DFT results

PBEsol gives Ti4PAsBiSb (No. 10) a volume of 18.6 Å^3/atom.
Experiment gives Ba2NH (R-3m) a volume of 23.97 Å³/atom (293 K, diffraction). SOGGA gives barium hydride nitride (Ba2NH) (No. 160) a volume of 22.2 Å^3/atom.
MACE-MPA-0 (machine-learned potential) predicts that ScInO3 (No. 194) has a volume of 13.4 Å^3/atom.
r²SCAN+D3(BJ) gives Ta2CO (No. 156) a volume of 13.5 Å^3/atom.
PBEsol gives BaPdSe2O6 (No. 15) a volume of 16.9 Å^3/atom.
rVV10 gives WSnSSe3 (Pmn21) a volume of 24.4 Å^3/atom.
r²SCAN+rVV10 gives Fr2MnI2Cl4 (No. 139) (biaxial ε_∥ = +0.5%, (001) plane) a volume of 33.2 Å^3/atom.
HSE06 predicts that Pb2TiNbO6 (No. 123) (biaxial ε_∥ = -1%, (001) plane) has a volume of 12.5 Å^3/atom.
PET-MAD-S 1.6 (machine-learned potential) predicts that luzonite-type In3GaAs4 (P-43m) has a volume of 27.0 Å^3/atom.
HSE06 gives Zn2PbSeS3 (Cm) a volume of 24.3 Å^3/atom.
r²SCAN+D3(BJ) gives WRe2S2Se4 (Cm) a volume of 19.7 Å^3/atom.
LDA predicts that Al3N2As (No. 119) has a volume of 13.4 Å^3/atom.
WC gives ZrRuTe (F-43m) (+2.4% uniaxial strain along [111]) a volume of 20.9 Å^3/atom.
HSE06 gives RhZn2Al (No. 119) a volume of 13.8 Å^3/atom.
TM predicts that NiAg (No. 166) has a volume of 13.7 Å^3/atom.
In the lab, unstrained NbIr (P4/mmm) shows a volume of 15.66 Å³/atom (diffraction). r²SCAN gives NbIr (No. 123) (biaxial ε_∥ = +1.6%, (110) plane) a volume of 16.0 Å^3/atom.
r²SCAN gives CaSc2PdPt (No. 63) a volume of 22.6 Å^3/atom.
HISS gives Pd7Cd (No. 225) (-1.2% uniaxial deformation along [110]) a volume of 15.4 Å^3/atom.
Experiment gives unstrained Ca3SiO5 (R3m) a volume of 13.10 Å³/atom (diffraction). r²SCAN predicts that rhombohedral Ca3SiO5 (R3m) (-2.4% biaxial strain in the (10-10) plane) has a volume of 13.2 Å^3/atom.
In the lab, unstrained TiB2 (P6/mmm) shows a volume of 8.59 Å³/atom (diffraction). PBEsol gives AlB2-type TiB2 (P6/mmm) (-2.25% uniaxial strain along [11-20]) a volume of 8.2 Å^3/atom.
HSE06 gives SbGa3Se4Te2 (No. 8) a volume of 30.4 Å^3/atom.
PBEsol predicts that Sr4Br3Cl5 (No. 6) has a volume of 31.1 Å^3/atom.
PBEsol predicts that AuB (No. 129) has a volume of 12.1 Å^3/atom.
HSE06+D3(BJ) gives ZrMoS4 (R3m) a volume of 18.6 Å^3/atom.